Relaxed structures from a DFT study of Er on Al's site in LaAlO3 (R-3c)

They can include metastable forms and reference structures, such as a clean host or a free molecule. Learned potentials proposed many of the starting structures, and made any amorphous part.

A periodic cell (Al15ErLa16O48), relaxed in r2SCAN with forces of up to 0.19 eV/Å left:
80
Lattice="-5.3688 3.0997 8.7405 -5.3688 -3.0997 -8.7405 0 -6.1993 8.7405" pbc="T T T"
Er -5.367 -3.099 -8.739
La -5.366 -3.098 -5.42
Al -5.367 -6.197 -4.37
O -5.265 -4.627 -3.295
O -6.771 -2.406 -3.254
O -4.095 -2.212 -3.276
Al -5.367 -3.096 -2.188
La -5.359 -6.113 -1.098
O -6.641 -3.98 -1.097
O -3.961 -3.788 -1.122
La -7.978 -1.603 -1.1
O -5.466 -1.565 -1.078
La -2.754 -1.579 -1.107
Al -8.052 -4.647 0.001
Al -2.684 -4.648 0.001
O -2.507 -3.038 1.011
O -6.841 -0.625 1.036
O -6.778 -5.567 1.068
O -7.855 -3.144 1.128
La -5.369 -3.093 1.111
O -5.047 -7.567 1.153
O -4.081 -5.172 1.158
O -9.457 -1.106 1.241
O -4.206 -0.911 1.178
O -1.643 -0.528 1.198
Al -5.353 -6.146 2.218
Al -8.021 -1.582 2.221
Al -2.727 -1.553 2.216
O -6.639 -7.171 3.224
O -1.2 -2.19 3.198
O -3.946 -6.784 3.347
La -8.061 -4.655 3.28
O -5.585 -4.651 3.313
La -2.665 -4.652 3.283
O -3.913 -2.54 3.28
O -6.575 -2.151 3.26
O -8.22 0.02 3.257
La -5.37 0.023 3.287
O -9.235 -2.506 3.386
O -2.895 -0.06 3.405
Al -8.052 -7.747 4.371
Al -2.683 -7.746 4.372
Al -5.366 -3.095 4.372
O -7.841 -6.134 5.337
O -1.5 -3.686 5.357
O -5.152 -1.538 5.432
O -6.788 0.592 5.397
La -5.365 -6.216 5.456
O -2.515 -6.214 5.487
O -9.534 -4.003 5.543
O -4.16 -4.043 5.485
O -6.821 -3.651 5.463
La -8.071 -1.54 5.459
La -2.677 -1.537 5.464
O -4.096 0.978 5.519
Al -8.007 -4.64 6.525
Al -2.713 -4.611 6.522
Al -5.383 -0.044 6.528
O -9.093 -5.667 7.54
O -1.277 -5.089 7.501
O -6.531 -5.283 7.566
La -5.366 -3.101 7.632
O -2.88 -3.05 7.615
O -6.654 -1.021 7.586
O -5.688 1.374 7.595
O -3.893 -5.569 7.707
O -8.227 -3.157 7.731
O -3.958 -0.627 7.675
Al -5.368 -6.197 8.741
La -7.98 -4.615 9.85
O -5.268 -4.629 9.82
La -2.757 -4.592 9.843
O -4.093 -2.214 9.841
La -5.374 -0.082 9.843
O -6.774 -2.406 9.864
Al -5.369 -3.097 10.931
O -6.641 -3.981 12.019
O -3.964 -3.787 11.997
O -5.47 -1.567 12.038
La -5.369 -3.095 14.163

A periodic cell (Al15ErLa16O48, charge +2), relaxed in r2SCAN with forces of up to 0.15 eV/Å left:
80
Lattice="-5.3688 3.0997 8.7405 -5.3688 -3.0997 -8.7405 0 -6.1993 8.7405" pbc="T T T"
La -5.309 -3.074 -5.413
O -5.262 -4.653 -3.266
O -6.776 -2.448 -3.32
O -4.096 -2.252 -3.326
Al -5.391 -3.113 -2.225
O -5.465 -1.524 -1.156
La -2.966 -1.523 -1.23
La -5.344 -6.08 -1.119
O -6.672 -3.929 -1.113
O -3.993 -3.778 -1.114
La -7.885 -1.584 -1.126
O -1.022 -1.689 -0.068
Al -8.046 -4.625 -0.017
O -6.754 -5.578 1.012
O -1.603 -0.783 0.992
O -6.808 -0.65 1.035
O -4.081 -5.323 1.077
La -5.355 -3.136 1.103
O -4.184 -0.946 1.127
O -5.139 -7.679 1.222
O -7.875 -3.171 1.152
O -2.637 -3.192 1.185
O -9.416 -1.052 1.226
Al -5.347 -6.17 2.19
Al -7.994 -1.579 2.215
Al -2.756 -1.647 2.209
O -6.629 -7.09 3.235
O -5.507 -4.631 3.243
O -6.567 -2.177 3.249
O -1.207 -2.167 3.228
La -5.349 -0.003 3.236
O -2.779 0.005 3.191
O -3.928 -6.822 3.314
La -8.014 -4.656 3.284
La -2.697 -4.655 3.26
O -3.925 -2.449 3.346
O -8.091 0.012 3.32
O -9.244 -2.466 3.377
Al -8.024 -7.732 4.337
Al -10.72 -3.082 4.38
Al -5.358 -3.092 4.359
O -7.812 -6.151 5.337
O -1.464 -3.729 5.348
La -5.376 -6.168 5.4
O -4.145 -4.029 5.448
O -6.79 -3.697 5.419
O -5.186 -1.561 5.439
La -2.646 -1.563 5.411
O -2.578 -6.195 5.478
O -9.49 -3.982 5.498
La -8.056 -1.556 5.466
O -4.111 0.968 5.55
O -6.719 0.772 5.601
Al -7.986 -4.629 6.492
Al -2.719 -4.59 6.504
Al -5.362 -0.134 6.477
O -9.102 -5.681 7.431
O -1.323 -5.117 7.538
O -2.883 -2.966 7.536
O -6.563 -5.267 7.596
La -5.377 -3.117 7.626
O -6.636 -0.922 7.61
O -3.942 -5.478 7.71
O -8.184 -3.12 7.663
O -4.039 -0.467 7.737
Al -5.38 -6.176 8.746
Er -10.615 -6.118 8.674
Al -8.036 -1.535 8.745
La -2.738 -4.551 9.81
O -6.733 -2.444 9.838
O -4.043 -2.303 9.813
O -5.264 -4.671 9.868
La -7.955 -4.588 9.867
La -5.266 -0.173 9.993
Al -5.347 -3.132 10.924
O -6.628 -3.968 12.035
O -3.96 -3.788 12.016
O -5.448 -1.578 12.031
Al -8.023 -4.626 13.118
La -5.368 -3.023 14.063

A periodic cell (Al39ErLa40O120), relaxed in r2SCAN:
200
Lattice="-2.6844 -4.6495 13.1107 8.0532 7.7492 8.7405 -13.4219 1.5498 4.3702" pbc="T T T"
Er 0 0 0
La -5.383 0.001 3.288
La 0.001 -0.004 3.344
O -1.264 2.16 3.277
O 1.434 2.526 3.348
O -2.912 -0.034 3.367
Al -8.035 1.558 4.37
Al -2.695 1.551 4.379
O -9.476 0.925 5.447
O -2.517 3.115 5.447
La -2.684 -1.549 5.468
O -6.8 0.639 5.484
O -1.425 0.644 5.48
O 1.255 0.911 5.467
O -4.127 0.969 5.484
O -7.893 3.106 5.474
La -5.368 3.11 5.466
La -0.004 3.1 5.467
O 2.863 3.087 5.493
Al -5.364 0.011 6.556
Al -0.001 0 6.571
Al -2.684 4.65 6.555
Al 2.673 4.637 6.553
O -3.915 -0.613 7.605
La -2.685 1.558 7.641
O -9.316 3.744 7.644
O -3.953 3.723 7.625
O 1.409 3.738 7.642
La 5.295 6.163 7.631
O -6.604 -0.93 7.659
O -1.252 -0.916 7.659
O -9.27 -0.61 7.651
O -5.545 1.549 7.668
O -0.155 1.546 7.658
O -10.9 1.559 7.657
La -8.047 1.56 7.652
O -6.635 4.02 7.658
O -1.272 4.001 7.65
O 4.092 4.01 7.66
Al -8.053 -1.549 8.74
Al -2.691 -1.537 8.731
Al -5.365 3.102 8.738
Al -0.002 3.099 8.74
Al -10.738 3.108 8.752
O -4.172 -2.131 9.748
O -1.447 -2.458 9.842
O -13.271 0.007 9.832
La -10.737 0 9.842
O -7.88 -0.001 9.842
La -5.377 0.02 9.823
O -2.53 0.009 9.834
La -0.001 0.017 9.832
O -9.472 2.18 9.83
O -4.099 2.193 9.825
O 1.269 2.197 9.831
O -6.789 2.478 9.85
O -1.415 2.463 9.835
La -8.063 4.638 9.832
O -5.168 4.642 9.811
La -2.672 4.642 9.827
O 0.152 4.649 9.825
La 2.67 4.633 9.838
O 1.225 7.119 9.805
O -1.435 6.834 9.854
O 3.857 6.803 9.875
O 6.428 7.164 9.936
Al -5.41 -3.059 10.885
Al -8.06 1.551 10.933
Al -2.683 1.567 10.919
Al 2.685 1.55 10.926
Al -5.382 6.145 10.887
Al 0.011 6.192 10.916
Al 5.315 6.182 10.963
O -4.002 -3.55 11.899
O -5.66 7.584 11.935
O -10.904 -1.567 12.039
La -8.072 -1.545 12.012
O -5.596 -1.495 11.983
La -2.679 -1.465 12.001
O -0.171 -1.546 12.036
O -9.321 0.615 12.013
O 1.418 0.631 11.998
O -3.955 0.656 12.014
O -11.992 0.91 12.006
O -6.644 0.947 12.037
O -1.267 0.915 12.015
La -10.746 3.099 12.02
O -8.262 3.078 12.04
La -5.363 3.084 12.015
O -2.837 3.103 12.012
La 0.005 3.098 12.023
O 2.517 3.085 12.034
O -6.649 5.185 11.971
O 4.117 5.235 12.027
O -1.248 5.286 12.018
O -3.935 5.556 12.026
O 1.436 5.553 11.999
La -2.614 7.698 12.001
O -0.136 7.743 12.022
Al -10.741 0.005 13.111
Al -5.386 0.012 13.108
Al 0.008 0.017 13.113
Al -8.06 4.633 13.108
Al -2.666 4.638 13.113
Al 2.688 4.645 13.111
O -7.916 -3.093 14.2
La -5.438 -3.048 14.221
O -9.488 -0.904 14.222
O -4.118 -0.906 14.195
O -12.17 -0.585 14.195
O -6.804 -0.636 14.204
O -5.216 1.547 14.21
O -10.57 1.565 14.188
La -8.058 1.552 14.199
La -2.69 1.566 14.207
O 0.209 1.572 14.182
La 2.692 1.551 14.203
O -6.786 3.735 14.206
O -1.409 3.703 14.185
O 3.94 3.74 14.216
O -9.471 4.019 14.223
O -4.097 3.994 14.208
O 1.268 4.035 14.209
La -5.374 6.115 14.22
O -2.456 6.145 14.238
O -7.882 6.197 14.185
La 0.021 6.195 14.21
O 2.852 6.217 14.183
O -2.393 -2.934 14.287
O -1.404 -0.535 14.251
O -4.051 8.201 14.323
Al -13.368 -1.533 15.258
Al -8.064 -1.542 15.305
Al -2.671 -1.495 15.335
Al -5.37 3.083 15.303
Al 0.008 3.099 15.288
Al -2.642 7.708 15.336
O -14.48 -2.515 16.285
O -11.91 -2.153 16.346
O -9.277 -2.469 16.417
O -6.617 -2.184 16.368
La -10.723 0.017 16.384
O -8.204 0 16.397
La -5.381 0.008 16.395
O -2.885 0.008 16.41
La 0.008 0.014 16.389
O -6.638 2.187 16.387
O -1.264 2.174 16.372
O -9.321 2.453 16.391
O -3.954 2.457 16.396
O 1.419 2.471 16.392
La -8.051 4.634 16.39
O -5.523 4.641 16.387
La -2.677 4.631 16.398
La 2.686 4.649 16.381
O 5.219 4.644 16.39
O -0.173 4.651 16.38
O -6.605 7.109 16.38
O -3.88 6.782 16.474
Al -2.688 1.548 17.484
Al 2.684 1.542 17.47
Al -8.051 1.551 17.482
Al -5.361 6.188 17.491
La -13.348 -1.514 18.589
O -12.146 0.639 18.561
O -6.781 0.649 18.572
O -1.419 0.63 18.563
O -9.462 0.912 18.579
O -4.1 0.927 18.597
O 1.263 0.906 18.577
O -7.898 3.104 18.563
La -5.367 3.093 18.581
O -2.508 3.102 18.554
La -0.006 3.091 18.569
O 2.848 3.091 18.564
O -4.138 5.263 18.617
O 1.217 5.26 18.571
O -6.801 5.566 18.564
O -1.448 5.579 18.563
Al -10.726 0.014 19.669
Al -2.689 4.639 19.666
Al -8.051 4.65 19.651
O -0.16 1.545 20.747
O -10.917 1.563 20.729
O -3.926 3.68 20.737
O -6.627 4.006 20.742
O -1.253 4.012 20.738
O -5.536 1.535 20.775
La -2.683 1.539 20.756
La -8.05 1.55 20.754
O -9.307 3.739 20.755
O 1.424 3.726 20.775
La -5.369 6.2 20.753
Al -5.358 3.099 21.842
Al -0.017 3.092 21.852
O -9.487 2.124 22.874
O -6.789 2.49 22.945
La -2.671 4.649 22.933
La -8.053 4.653 22.878
O -5.141 4.684 22.855

A periodic cell (Al15ErLa16O48), relaxed in HSE06:
80
Lattice="-5.3688 3.0997 8.7405 -5.3688 -3.0997 -8.7405 0 -6.1993 8.7405" pbc="T T T"
La -5.364 -3.1 -5.415
Al -5.368 -6.196 -4.369
O -5.233 -4.623 -3.299
O -6.784 -2.429 -3.252
O -4.105 -2.184 -3.269
Al -5.366 -3.097 -2.189
La -5.354 -6.104 -1.101
O -6.635 -3.998 -1.105
O -3.951 -3.77 -1.124
La -7.972 -1.607 -1.099
O -5.49 -1.569 -1.075
La -2.763 -1.582 -1.106
Er -5.367 -9.295 0.001
Al -8.052 -4.647 0.001
Al -2.683 -4.646 0.001
O -2.484 -3.036 1.009
O -6.848 -0.602 1.043
O -5.014 -7.559 1.146
O -6.791 -5.588 1.068
O -7.826 -3.141 1.123
La -5.37 -3.092 1.121
O -4.087 -5.147 1.163
O -9.467 -1.135 1.244
O -4.22 -0.93 1.18
O -1.662 -0.502 1.209
Al -5.35 -6.15 2.214
Al -8.024 -1.583 2.222
Al -2.729 -1.552 2.218
O -6.628 -7.193 3.223
O -1.192 -2.17 3.203
La -8.055 -4.658 3.282
O -5.603 -4.658 3.313
La -2.666 -4.648 3.287
O -3.907 -2.557 3.278
O -6.568 -2.135 3.26
O -8.247 0.016 3.264
La -5.371 0.018 3.291
O -3.933 -6.762 3.35
O -9.223 -2.533 3.388
O -2.924 -0.063 3.415
Al -8.052 -7.746 4.372
Al -2.683 -7.746 4.372
Al -5.368 -3.097 4.371
O -7.81 -6.129 5.328
O -1.512 -3.661 5.355
O -5.132 -1.536 5.429
O -6.802 0.568 5.393
La -5.364 -6.21 5.452
O -2.487 -6.209 5.479
O -4.167 -4.058 5.483
O -9.543 -4.022 5.54
O -6.829 -3.637 5.466
La -8.071 -1.543 5.455
La -2.68 -1.537 5.461
O -4.106 0.998 5.52
Al -8.007 -4.642 6.526
Al -2.712 -4.61 6.521
Al -5.385 -0.045 6.528
O -9.076 -5.69 7.533
O -1.268 -5.057 7.499
O -6.516 -5.264 7.563
La -5.363 -3.103 7.623
O -2.908 -3.052 7.619
O -6.648 -1.048 7.579
O -5.721 1.364 7.597
O -3.887 -5.593 7.701
O -8.251 -3.157 7.734
O -3.944 -0.606 7.674
Al -5.368 -6.196 8.742
La -7.971 -4.612 9.849
O -5.246 -4.625 9.819
La -2.767 -4.584 9.842
O -4.101 -2.194 9.848
La -5.381 -0.087 9.844
O -6.784 -2.423 9.867
Al -5.369 -3.096 10.932
O -6.63 -4.009 12.012
O -3.951 -3.765 11.995
O -5.503 -1.57 12.042
La -5.369 -3.095 14.159

A periodic cell (Al15ErLa16O48, charge +1, net moment 1 μB), relaxed in HSE06:
80
Lattice="-5.3688 3.0997 8.7405 -5.3688 -3.0997 -8.7405 0 -6.1993 8.7405" pbc="T T T"
La -5.367 -3.093 -5.407
Al -8.047 -1.553 -4.376
O -5.227 -4.622 -3.293
O -6.779 -2.433 -3.257
O -4.115 -2.162 -3.268
Al -5.365 -3.096 -2.191
La -5.367 -6.108 -1.085
O -6.639 -3.986 -1.103
O -3.95 -3.769 -1.121
La -7.928 -1.594 -1.108
O -5.489 -1.561 -1.069
La -2.85 -1.56 -1.055
Al -8.057 -4.631 0.003
O -2.492 -3.064 1.039
O -5.05 -7.595 1.129
O -6.789 -5.576 1.066
O -4.089 -5.183 1.143
O -7.835 -3.132 1.127
La -5.375 -3.115 1.13
O -6.856 -0.589 1.061
O -1.663 -0.564 1.147
O -4.22 -0.934 1.173
O -9.467 -1.084 1.292
Al -5.351 -6.165 2.202
Al -8.006 -1.6 2.235
Al -2.719 -1.559 2.215
O -6.621 -7.183 3.225
O -1.184 -2.164 3.213
O -3.931 -6.795 3.311
La -8.036 -4.669 3.28
O -5.572 -4.665 3.306
La -2.677 -4.643 3.282
O -3.897 -2.536 3.292
O -6.549 -2.161 3.253
La -5.34 0.003 3.254
O -9.215 -2.532 3.394
O -8.143 -0.01 3.391
O -2.883 -0.047 3.368
Al -2.717 -7.687 4.371
Al -10.73 -3.095 4.378
Al -5.359 -3.098 4.373
O -7.82 -6.146 5.341
La -5.371 -6.192 5.445
O -1.495 -3.672 5.358
O -5.146 -1.537 5.439
La -2.663 -1.542 5.446
O -6.807 0.612 5.429
O -2.495 -6.202 5.483
O -4.157 -4.05 5.478
O -9.527 -4.009 5.539
O -6.817 -3.663 5.462
La -8.09 -1.605 5.493
O -4.098 0.957 5.488
Al -8.007 -4.653 6.529
Al -2.71 -4.598 6.524
Al -5.318 -0.087 6.548
O -5.831 1.459 7.343
O -9.084 -5.694 7.535
O -1.29 -5.033 7.541
O -6.534 -5.276 7.578
La -5.368 -3.12 7.637
O -2.922 -3.011 7.598
O -6.625 -1.017 7.598
O -3.906 -5.563 7.708
O -8.234 -3.151 7.72
O -3.961 -0.541 7.719
Al -8.044 -1.546 8.744
Er -5.374 3.074 8.716
Al -5.381 -6.184 8.754
La -7.983 -4.595 9.839
O -5.239 -4.633 9.833
La -2.739 -4.585 9.836
O -4.101 -2.196 9.844
O -6.777 -2.43 9.864
La -5.377 -0.109 9.909
Al -5.366 -3.106 10.934
O -6.624 -4.006 12.031
O -3.949 -3.761 11.998
O -5.497 -1.553 12.021
La -5.347 -3.072 14.135

A periodic cell (Al15ErLa16O48, charge +2), relaxed in HSE06 with forces of up to 0.14 eV/Å left:
80
Lattice="-5.3688 3.0997 8.7405 -5.3688 -3.0997 -8.7405 0 -6.1993 8.7405" pbc="T T T"
La -5.301 -3.074 -5.409
O -5.237 -4.648 -3.269
O -6.79 -2.462 -3.312
O -4.114 -2.229 -3.333
Al -5.39 -3.112 -2.226
O -5.48 -1.529 -1.154
La -2.987 -1.52 -1.243
La -5.343 -6.064 -1.119
O -6.665 -3.941 -1.115
O -3.984 -3.769 -1.12
La -7.891 -1.596 -1.129
Al -8.047 -4.626 -0.016
O -1.059 -1.665 -0.036
O -6.763 -5.597 1.012
O -1.626 -0.782 0.978
O -6.825 -0.624 1.031
O -4.099 -5.3 1.071
O -7.853 -3.17 1.145
La -5.35 -3.136 1.116
O -4.203 -0.963 1.136
O -5.094 -7.673 1.222
O -2.622 -3.203 1.2
O -9.435 -1.079 1.243
Al -5.342 -6.172 2.189
Al -7.995 -1.581 2.215
Al -2.76 -1.647 2.212
O -6.609 -7.126 3.228
O -5.525 -4.637 3.25
O -6.555 -2.162 3.244
O -1.194 -2.144 3.226
La -5.346 -0.014 3.232
O -2.809 0.005 3.198
O -3.908 -6.802 3.311
La -8.001 -4.652 3.285
La -2.697 -4.65 3.265
O -8.115 0.005 3.33
O -9.23 -2.499 3.379
O -3.914 -2.468 3.353
Al -8.023 -7.732 4.334
Al -10.72 -3.081 4.379
Al -5.359 -3.091 4.36
O -7.784 -6.142 5.317
O -1.476 -3.704 5.344
La -5.368 -6.165 5.393
O -6.802 -3.673 5.424
O -5.167 -1.557 5.438
La -2.65 -1.565 5.404
O -2.551 -6.195 5.48
O -9.506 -4.001 5.502
O -4.155 -4.039 5.456
La -8.053 -1.552 5.464
O -6.738 0.755 5.615
O -4.128 0.993 5.553
Al -7.987 -4.633 6.492
Al -2.713 -4.585 6.504
Al -5.362 -0.136 6.478
O -9.085 -5.716 7.416
O -1.307 -5.087 7.534
O -2.905 -2.962 7.537
O -6.55 -5.256 7.59
La -5.38 -3.117 7.621
O -6.627 -0.942 7.613
O -3.93 -5.488 7.715
O -8.209 -3.129 7.672
O -4.039 -0.449 7.741
Al -5.38 -6.177 8.744
Er -10.605 -6.115 8.671
Al -8.036 -1.537 8.747
La -2.745 -4.546 9.805
O -6.741 -2.462 9.84
O -4.049 -2.29 9.817
O -5.243 -4.67 9.865
La -7.943 -4.585 9.87
La -5.274 -0.167 9.987
Al -5.347 -3.132 10.923
O -6.611 -3.999 12.032
O -3.945 -3.766 12.009
O -5.468 -1.578 12.027
Al -8.022 -4.626 13.117
La -5.369 -3.03 14.047

A periodic cell (Al15ErLa16O48, charge +2), relaxed in DD-RSH-CAM with forces of up to 0.16 eV/Å left:
80
Lattice="-5.3688 3.0997 8.7405 -5.3688 -3.0997 -8.7405 0 -6.1993 8.7405" pbc="T T T"
La -5.296 -3.074 -5.402
O -5.247 -4.647 -3.27
O -6.789 -2.459 -3.309
O -4.112 -2.229 -3.331
Al -5.389 -3.113 -2.227
O -5.47 -1.532 -1.154
La -2.975 -1.521 -1.246
La -5.341 -6.057 -1.123
O -6.664 -3.939 -1.115
O -3.983 -3.771 -1.125
La -7.885 -1.595 -1.133
Al -8.044 -4.628 -0.017
O -1.074 -1.646 0.008
O -6.764 -5.589 1.017
O -1.63 -0.777 1.003
O -6.818 -0.632 1.033
O -4.097 -5.303 1.068
O -7.862 -3.171 1.14
La -5.35 -3.139 1.112
O -4.203 -0.957 1.136
O -5.101 -7.665 1.225
O -2.638 -3.201 1.202
O -9.425 -1.07 1.247
Al -5.339 -6.171 2.189
Al -7.996 -1.582 2.213
Al -2.765 -1.648 2.215
O -6.608 -7.117 3.235
O -5.516 -4.638 3.248
O -6.562 -2.176 3.24
O -1.201 -2.156 3.229
La -5.348 -0.012 3.228
O -2.808 0.003 3.208
O -3.904 -6.804 3.309
La -8.001 -4.651 3.282
La -2.702 -4.646 3.266
O -8.105 0.005 3.333
O -9.235 -2.495 3.377
O -3.923 -2.46 3.351
Al -8.02 -7.731 4.33
Al -10.718 -3.081 4.379
Al -5.359 -3.095 4.359
O -7.794 -6.148 5.319
O -1.47 -3.712 5.342
La -5.368 -6.16 5.39
O -6.798 -3.686 5.423
O -5.182 -1.563 5.434
La -2.648 -1.571 5.403
O -2.557 -6.197 5.477
O -9.499 -3.993 5.497
O -4.148 -4.034 5.453
La -8.058 -1.555 5.464
O -4.129 0.982 5.546
O -6.735 0.751 5.615
Al -7.988 -4.637 6.493
Al -2.712 -4.586 6.502
Al -5.364 -0.147 6.468
O -9.088 -5.706 7.417
O -1.317 -5.089 7.53
O -2.897 -2.963 7.539
O -6.552 -5.263 7.589
La -5.373 -3.123 7.619
O -6.625 -0.941 7.617
O -3.935 -5.49 7.712
O -8.197 -3.128 7.67
O -4.04 -0.455 7.726
Al -5.382 -6.176 8.744
Er -10.609 -6.111 8.677
Al -8.036 -1.534 8.748
La -2.753 -4.541 9.804
O -6.741 -2.455 9.846
O -4.051 -2.293 9.81
O -5.252 -4.667 9.863
La -7.939 -4.584 9.878
La -5.264 -0.165 9.984
Al -5.345 -3.13 10.921
O -6.609 -3.992 12.034
O -3.944 -3.77 12.004
O -5.463 -1.58 12.024
Al -8.021 -4.624 13.115
La -5.364 -3.029 14.042

A periodic cell (Al15ErLa16O48), relaxed in DD-RSH-CAM:
80
Lattice="-5.3688 3.0997 8.7405 -5.3688 -3.0997 -8.7405 0 -6.1993 8.7405" pbc="T T T"
La -5.365 -3.096 -5.41
Al -5.368 -6.196 -4.369
O -5.236 -4.622 -3.298
O -6.782 -2.428 -3.252
O -4.105 -2.187 -3.268
Al -5.366 -3.097 -2.188
La -5.352 -6.102 -1.101
O -6.634 -3.999 -1.105
O -3.952 -3.77 -1.124
La -7.968 -1.61 -1.101
O -5.488 -1.57 -1.075
La -2.763 -1.582 -1.107
Er -5.368 -9.296 0.001
Al -8.052 -4.647 0.001
Al -2.683 -4.647 0.002
O -2.491 -3.038 1.012
O -6.845 -0.604 1.043
O -6.79 -5.583 1.069
O -7.833 -3.141 1.12
La -5.372 -3.093 1.12
O -5.024 -7.558 1.15
O -4.087 -5.153 1.157
O -9.461 -1.13 1.244
O -4.215 -0.925 1.175
O -1.656 -0.513 1.209
Al -5.348 -6.151 2.214
Al -8.026 -1.584 2.221
Al -2.728 -1.547 2.217
O -6.63 -7.186 3.227
O -1.194 -2.173 3.206
O -3.932 -6.768 3.348
La -8.051 -4.654 3.283
O -5.592 -4.656 3.311
La -2.667 -4.649 3.288
O -3.911 -2.547 3.278
O -6.573 -2.143 3.261
O -8.243 0.016 3.266
La -5.37 0.015 3.293
O -9.231 -2.529 3.384
O -2.916 -0.058 3.41
Al -8.052 -7.746 4.372
Al -2.683 -7.746 4.372
Al -5.368 -3.097 4.371
O -7.818 -6.135 5.333
O -1.505 -3.663 5.359
O -5.143 -1.538 5.432
O -6.803 0.575 5.396
La -5.364 -6.209 5.451
O -2.491 -6.209 5.478
O -9.541 -4.02 5.537
O -4.161 -4.05 5.482
O -6.823 -3.647 5.466
La -8.067 -1.547 5.456
La -2.684 -1.537 5.461
O -4.106 0.995 5.517
Al -8.008 -4.646 6.527
Al -2.709 -4.609 6.522
Al -5.387 -0.043 6.529
O -9.079 -5.683 7.533
O -1.274 -5.064 7.498
O -6.52 -5.269 7.569
La -5.366 -3.1 7.623
O -2.903 -3.053 7.623
O -6.649 -1.039 7.586
O -5.711 1.364 7.593
O -3.891 -5.588 7.7
O -8.245 -3.155 7.732
O -3.946 -0.611 7.674
Al -5.368 -6.197 8.742
O -5.247 -4.624 9.819
La -2.765 -4.586 9.844
O -4.101 -2.195 9.848
La -5.383 -0.093 9.844
La -7.973 -4.608 9.85
O -6.783 -2.423 9.867
Al -5.369 -3.096 10.932
O -6.629 -4.008 12.011
O -3.953 -3.765 11.994
O -5.499 -1.571 12.041
La -5.371 -3.095 14.152

A periodic cell (Al15ErLa16O48, charge +1, net moment 1 μB), relaxed in DD-RSH-CAM:
80
Lattice="-5.3688 3.0997 8.7405 -5.3688 -3.0997 -8.7405 0 -6.1993 8.7405" pbc="T T T"
La -5.363 -3.094 -5.406
Al -5.363 -6.195 -4.361
Al -8.047 -1.554 -4.375
O -5.231 -4.622 -3.292
O -6.775 -2.43 -3.257
O -4.116 -2.161 -3.27
Al -5.364 -3.095 -2.192
La -5.369 -6.108 -1.087
O -6.636 -3.981 -1.099
O -3.949 -3.77 -1.123
La -7.92 -1.589 -1.108
O -5.484 -1.561 -1.07
La -2.849 -1.558 -1.049
Al -8.056 -4.63 0.005
O -2.501 -3.07 1.046
O -5.065 -7.591 1.134
O -6.789 -5.572 1.069
O -4.089 -5.189 1.135
O -7.836 -3.134 1.131
La -5.373 -3.115 1.133
O -6.849 -0.594 1.064
O -1.662 -0.578 1.15
O -4.218 -0.93 1.17
O -9.458 -1.087 1.289
Al -5.351 -6.164 2.201
Al -8.008 -1.597 2.238
Al -2.718 -1.558 2.216
O -6.623 -7.172 3.231
O -1.189 -2.169 3.218
La -5.337 0 3.245
O -3.933 -6.794 3.308
La -8.033 -4.667 3.281
O -5.561 -4.663 3.303
La -2.679 -4.637 3.282
O -3.902 -2.523 3.295
O -6.554 -2.169 3.254
O -9.222 -2.528 3.392
O -8.14 -0.008 3.397
O -2.876 -0.045 3.365
Al -2.728 -7.682 4.361
Al -5.359 -3.096 4.373
O -7.827 -6.149 5.344
La -5.373 -6.185 5.448
O -1.49 -3.677 5.358
O -5.155 -1.536 5.442
La -2.661 -1.541 5.446
O -6.807 0.613 5.425
O -2.504 -6.203 5.477
O -9.52 -4.003 5.534
O -4.151 -4.04 5.477
O -6.812 -3.673 5.462
La -8.097 -1.619 5.493
O -4.093 0.946 5.485
Al -8.005 -4.655 6.529
Al -2.709 -4.597 6.523
Al -5.307 -0.092 6.558
O -5.833 1.453 7.321
O -9.084 -5.681 7.532
O -1.3 -5.035 7.54
O -6.535 -5.278 7.581
La -5.363 -3.118 7.638
O -2.915 -3.008 7.6
O -6.622 -1.014 7.605
O -3.913 -5.558 7.705
O -8.226 -3.146 7.716
O -3.956 -0.542 7.719
Al -8.043 -1.545 8.744
Er -5.375 3.067 8.709
Al -5.381 -6.183 8.753
La -7.989 -4.598 9.838
O -5.247 -4.632 9.834
La -2.743 -4.589 9.838
O -4.098 -2.201 9.845
O -6.778 -2.431 9.867
La -5.377 -0.118 9.914
Al -5.367 -3.107 10.934
O -6.627 -4.002 12.03
O -3.951 -3.763 11.998
O -5.493 -1.553 12.02
La -5.346 -3.074 14.13
